Simulation summary

1. cubic RbLi2Sb (space group Fm-3m): MACE-MPA-0 (machine-learned potential) (remark: without LO-TO splitting) highest zone-center phonon 222 cm⁻¹
2. B2 rhodium aluminide: DFT-PBEsol (remark: without LO-TO splitting) highest zone-center phonon 290 cm⁻¹
3. trigonal LiAuB2C2 (space group P-3m1): PET-OMat-S (machine-learned potential) (remark: without LO-TO splitting) highest zone-center phonon 752 cm⁻¹
4. BiSbCl6, 2D slab: DFT (LDA) (remark: without LO-TO splitting) highest zone-center phonon 276 cm⁻¹
5. cubic tritin tetranitride (Sn3N4) (space group I-43d): DFT-PBEsol (remark: without LO-TO splitting) highest zone-center phonon 698 cm⁻¹
6. hcp Co (space group P63/mmc): DFT-PBEsol (remark: without LO-TO splitting) highest zone-center phonon 266 cm⁻¹
7. orthorhombic carbon (C) (space group Fmmm), under uniaxial strain of -1% in the [100] direction: optB88-vdW (remark: without LO-TO splitting) highest zone-center phonon 1581 cm⁻¹; vs expt.: C (Fmmm): highest zone-centre phonon 1584 cm⁻¹ (nanostructure, Raman)
8. trigonal HfTi2MoN4 (space group P3m1): PET-MAD-S 1.6 (machine-learned potential) (remark: without LO-TO splitting) highest zone-center phonon 685 cm⁻¹
9. NaSrP (space group P-62m), -0.5% biaxial strain in the (0001) plane: PET-MAD-S 1.6 (machine-learned potential) (remark: without LO-TO splitting) highest zone-center phonon 255 cm⁻¹
10. tetragonal ordered Cd0.5Zn0.5Te (space group P-4m2): PET-OMAD-S (machine-learned potential) (remark: without LO-TO splitting) highest zone-center phonon 174 cm⁻¹
11. AlB2-type vanadium diboride: DFT (r2SCAN) (remark: without LO-TO splitting) highest zone-center phonon 938 cm⁻¹
12. trigonal Hg2Mg4Se5Te (space group P3m1): SevenNet-l3i5 (machine-learned potential) (remark: without LO-TO splitting) highest zone-center phonon 271 cm⁻¹
13. tetragonal ordered Cd0.25Mg0.75O (space group P-4m2): PET-OMat-S (machine-learned potential) (remark: without LO-TO splitting) highest zone-center phonon 602 cm⁻¹
14. orthorhombic CdHgPCl (space group Pmm2), biaxial ε_∥ = -2.4%, (010) plane: MACE-MPA-0 (machine-learned potential) (remark: without LO-TO splitting) highest zone-center phonon 362 cm⁻¹
15. orthorhombic zinc aluminate (ZnAl2O4) (space group Pnma): MACE-MPA-0 (machine-learned potential) (remark: without LO-TO splitting) highest zone-center phonon 738 cm⁻¹; vs expt.: ZnAl2O4 (Fd-3m): highest zone-centre phonon 758 cm⁻¹ (single crystal, Raman)
16. zinc(II) iodide (ZnI2), 2D slab: DFT-PBEsol (remark: without LO-TO splitting) highest zone-center phonon 216 cm⁻¹
17. trigonal InAlAsSb (space group P3m1), under uniaxial strain of -0.5% in the [11-20] direction: DFT-PBEsol (remark: without LO-TO splitting) highest zone-center phonon 296 cm⁻¹
18. orthorhombic ordered Zr0.5Ti0.5O2 (space group Cmmm), biaxial ε_∥ = -2.4%, (100) plane: DFT-PBE (remark: without LO-TO splitting) highest zone-center phonon 808 cm⁻¹; vs expt.: unstrained Zr0.5Ti0.5O2 (zirconium titanate, Zr/Ti disordered, Pbcn): highest zone-centre phonon 790 cm⁻¹ (powder, Raman spectroscopy)
19. monoclinic HfCo2GeSi4 (space group Pm): SevenNet-0 (machine-learned potential) (remark: without LO-TO splitting) highest zone-center phonon 435 cm⁻¹
20. CsCl-type LiAg (space group Pm-3m): PET-OMat-S (machine-learned potential) (remark: without LO-TO splitting) highest zone-center phonon 307 cm⁻¹
21. orthorhombic BiAlPAs (space group Pmm2): SevenNet-l3i5 (machine-learned potential) (remark: without LO-TO splitting) highest zone-center phonon 382 cm⁻¹
22. HfSSe, 2D slab, uniaxial Δa/a_0 = +0.8%, with a the shortest lattice vector: DFT-PBEsol (remark: without LO-TO splitting) highest zone-center phonon 308 cm⁻¹
23. rhombohedral Y2ScInN4 (space group R3m): MACE-MPA-0+D3(BJ) (machine-learned potential) (remark: without LO-TO splitting) highest zone-center phonon 559 cm⁻¹
24. Al8Se5S3 (space group Cm): PET-OMat-S+D3(BJ) (machine-learned potential) (remark: without LO-TO splitting) highest zone-center phonon 471 cm⁻¹